First-principles data

Formula & Space group & System & Theory & Mean atomic volume [Å3/atom] & measured \\
\hline
TiNbO$_{4}$ & I-4m2, #119 & - & DFT (PBEsol) & 12.1 & - \\
Ca$_{3}$ZnO$_{4}$ & I4/mmm, #139 & - & vdW-DF & 13.6 & - \\
delta′-Ti2N & I41/amd & -1% biaxial strain in the (100) plane & GFN1-xTB (tight binding) & 12.2 & unstrained Ti2N (I41/amd): volume = 12.58 Å³/atom (diffraction) \\
Pd$_{8}$Ag & I4/mmm, #139 & - & SevenNet-l3i5 (machine-learned potential) & 15.8 & - \\
Sc$_{5}$Ga$_{3}$N$_{8}$ & R-3m, #166 & - & r²SCAN0 & 10.5 & - \\
BaZnBiBr & R-3m, #166 & - & PET-OMAD-S (machine-learned potential) & 33.1 & - \\
MgCd$_{3}$S$_{2}$Te$_{2}$ & Cm, #8 & - & DFT (PBEsol) & 28.5 & - \\
Ta$_{3}$RuN$_{4}$ & P-3m1, #164 & - & DFT (r2SCAN) & 10.6 & - \\